[r2SCAN+rVV10] monoclinic TeBr₄ (tellurium tetrabromide) (C2/c), V_Br⁰ (1-fold site), cell size N_atoms = 30: computed widest band gap in the vicinity of the Fermi level = 1.039 eV, computed highest occupied to lowest unoccupied eigenvalue gap = 0.880 eV
[DD-r2SCANH] Cs2CdNiF6 (Fm-3m), neutral Cs vacancy, 30-atom cell (remark: not the ground state; doubtful: the run may have ended in a false, metastable or unconverged electronic or spin state): computed widest band gap in the vicinity of the Fermi level = 5.076 eV, computed highest occupied to lowest unoccupied eigenvalue gap = 0.000 eV
[HSE06] 3R-ScAgO₂, H_O, sublattice concentration 1/26: computed widest band gap in the vicinity of the Fermi level = 3.446 eV, computed highest occupied to lowest unoccupied eigenvalue gap = 0.000 eV; vs experimental value: undoped ScAgO2 (R-3m): optical gap 3.8 eV (powder, diffuse reflectance)
[r²SCAN] orthorhombic cadmium mercury zinc sulfide (CdHgZnS₃) (Pmm2), Au_Zn (site 2 of 2), sublattice concentration 1/4: computed widest band gap in the vicinity of the Fermi level = 0.668 eV, computed highest occupied to lowest unoccupied eigenvalue gap = 0.000 eV
[WC] tetragonal scandium aluminum nitride (Sc₅Al₃N₈) (P4̄), P_N (next to 2 Al and 2 Sc), sublattice concentration 1/16: computed widest band gap in the vicinity of the Fermi level = 1.969 eV, computed highest occupied to lowest unoccupied eigenvalue gap = 1.969 eV
[HSE06] monoclinic yttrium scandium oxide (YScO₄) (Cm), Lu_Y, sublattice concentration 1/4: computed widest band gap in the vicinity of the Fermi level = 5.380 eV, computed highest occupied to lowest unoccupied eigenvalue gap = 5.380 eV
[PBE0] orthorhombic strontium magnesium germanide (SrMgGe) (Pnma): computed widest band gap in the vicinity of the Fermi level = 1.019 eV, computed highest occupied to lowest unoccupied eigenvalue gap = 1.019 eV
[HSE06] orthorhombic Si₂GeSn (I2₁2₁2₁), P_Si (next to 2 Ge and 2 Si), sublattice concentration 1/16: computed widest band gap in the vicinity of the Fermi level = 0.344 eV, computed highest occupied to lowest unoccupied eigenvalue gap = 0.000 eV
[DSH] InGaPAs (P-4m2): computed widest band gap in the vicinity of the Fermi level = 1.343 eV, computed highest occupied to lowest unoccupied eigenvalue gap = 1.343 eV
[HISS] monoclinic rubidium chromium tin selenide (RbCrSnSe₄) (Pm), V_Se⁰ (site 3 of 4), cell size N_atoms = 28: computed widest band gap in the vicinity of the Fermi level = 0.484 eV, computed highest occupied to lowest unoccupied eigenvalue gap = 0.484 eV, net μ_spin per cell = 12 Bohr magnetons, largest atomic spin magnetic moment = 3.311 Bohr magnetons
[r²SCAN] CsSnSb (P63mc): computed widest band gap in the vicinity of the Fermi level = 0.418 eV, computed highest occupied to lowest unoccupied eigenvalue gap = 0.418 eV
[evGW0@r2SCAN] monoclinic LiSr₂SiO₄F (P2₁/m), Sn_Si, sublattice concentration 1/4: computed widest band gap in the vicinity of the Fermi level = 5.990 eV, computed highest occupied to lowest unoccupied eigenvalue gap = 5.990 eV